Simulation summary

In2CrSbO8 (Cmmm) was studied in HSE06, where its calculated direct gap E_g^dir equals 1.97 eV and its calculated E_g (with SOC) equals 1.64 eV.
Yb2HfH8 (Imm2) was studied in HSE06, where its calculated direct gap E_g^dir equals 1.49 eV, its calculated E_g (with SOC) equals 0.80 eV and its calculated lowest direct energy gap with spin–orbit effects equals 1.01 eV.
Within HSE06, Mn3Ti3Sb2O16 (P1) is found to have a calculated direct gap E_g^dir of 2.32 eV and a calculated E_g (with SOC) of 2.22 eV.
Within HSE06, SrIrVO6 (C2) is found to have a calculated direct gap E_g^dir of 1.88 eV.
Within HSE06, Mn3Cr2Ti(PO4)6 (P1) is found to have a calculated direct gap E_g^dir of 1.40 eV.
RbLiPbSe2 (C2/m) was studied in HSE06, where its calculated direct gap E_g^dir equals 2.15 eV, its calculated E_g (with SOC) equals 1.88 eV and its calculated lowest direct energy gap with spin–orbit effects equals 1.95 eV.
Within HSE06, RbY(SO4)2 (P2/c) is found to have a calculated direct gap E_g^dir of 7.86 eV and a calculated E_g (with SOC) of 7.86 eV.
Within HSE06, BaLa2IrO6(O2) (P2/m) is found to have a calculated direct gap E_g^dir of 2.06 eV.
Gd2USe5 (Pnma) was studied in r²SCAN, where its calculated direct gap E_g^dir equals 0.35 eV and its calculated E_g (with SOC) equals 0.13 eV.
Experiment gives Sr2Sb2O7 (Imma) a band gap of 3.86 eV. Within HSE06, Sr2Sb2O7 (strontium pyroantimonate) (Imma) is found to have a calculated direct gap E_g^dir of 3.66 eV, a calculated E_g (with SOC) of 3.34 eV and a calculated lowest direct energy gap with spin–orbit effects of 3.67 eV.
Cs2KCrF6 (Fm-3m) was studied in GW (G0W0 from r2SCAN), where its calculated direct gap E_g^dir equals 6.82 eV, its calculated E_g (with SOC) equals 6.79 eV, its energy separation between the spin-up and spin-down valence band maxima equals 3.33 eV, its CBM splitting between the two spin channels equals 0.99 eV, its quasiparticle renormalization factor Z at the VBM equals 0.77 and its quasiparticle weight at the conduction band minimum equals 0.78.
Within HSE06, RbTl2PuF6 (P21/c) is found to have a calculated direct gap E_g^dir of 2.82 eV.
SrHgCd2F8 (Pmmm) was studied in HSE06, where its calculated direct gap E_g^dir equals 4.56 eV, its calculated E_g (with SOC) equals 4.34 eV and its calculated lowest direct energy gap with spin–orbit effects equals 4.34 eV.
In experiments on Cs2TeI2Br4 (alloy, Fm-3m), the band gap is 1.73 eV (300 K, UV-vis absorption). Within HSE06, Cs2TeI2Br4 (I4/mmm) is found to have a calculated direct gap E_g^dir of 2.46 eV, a calculated E_g (with SOC) of 1.82 eV and a calculated lowest direct energy gap with spin–orbit effects of 2.26 eV.
CsCeZnS3 (Cmcm) was studied in HSE06, where its calculated direct gap E_g^dir equals 3.28 eV.
RbInGa2Cl8 (P-3) was studied in HSE06, where its calculated direct gap E_g^dir equals 4.51 eV and its calculated E_g (with SOC) equals 4.50 eV.
C11H15ClN4 (P21) was studied in HSE06, where its calculated direct gap E_g^dir equals 5.42 eV and its calculated E_g (with SOC) equals 5.40 eV.
Cs4GeS4 (P42/nmc) was studied in r2SCAN+rVV10, where its calculated direct gap E_g^dir equals 2.96 eV.
Within GW (G0W0 from r2SCAN), Au2O(SeO3)2 (Pba2) is found to have a calculated direct gap E_g^dir of 3.09 eV, a quasiparticle renormalization factor Z at the VBM of 0.71, a quasiparticle weight at the conduction band minimum of 0.76, a calculated E_g (with SOC) of 3.12 eV and a calculated lowest direct energy gap with spin–orbit effects of 3.13 eV.
Bi2MgTe4 (R-3m) was studied in r2SCAN+rVV10, where its calculated direct gap E_g^dir equals 1.16 eV and its calculated E_g (with SOC) equals 0.22 eV.
Within HSE06, BaErCuSe3 (Cmcm) (remark: 4f levels left out) is found to have a calculated direct gap E_g^dir of 2.05 eV.
Yb2Te2S2O13 (P-1) was studied in HSE06, where its calculated direct gap E_g^dir equals 4.30 eV.
Within HSE06, NaAlH3 (Imm2) is found to have a calculated direct gap E_g^dir of 3.85 eV and a calculated E_g (with SOC) of 3.17 eV.
In experiments on Bi2CuO4 (P4/ncc), the band gap is 1.75 eV. Bi2CuO4 (I4cm) was studied in r2SCAN+U, where its calculated direct gap E_g^dir equals 2.06 eV and its calculated E_g (with SOC) equals 1.95 eV.